* ordered Hf0.25Zr0.75O2 [Pmm2], (100) in-plane biaxial strain of -1.6%: PET-MAD-S 1.6+D3(BJ) (machine-learned potential) (remark: without LO-TO splitting) ω_max(Γ) 711 cm-1
* t-Te, under 3 GPa: PBE+rVV10L (remark: without LO-TO splitting) ω_max(Γ) 127 cm-1; vs measured: Te (P3121) at ambient pressure: highest zone-centre phonon = 141.2 cm⁻¹ (powder, Raman)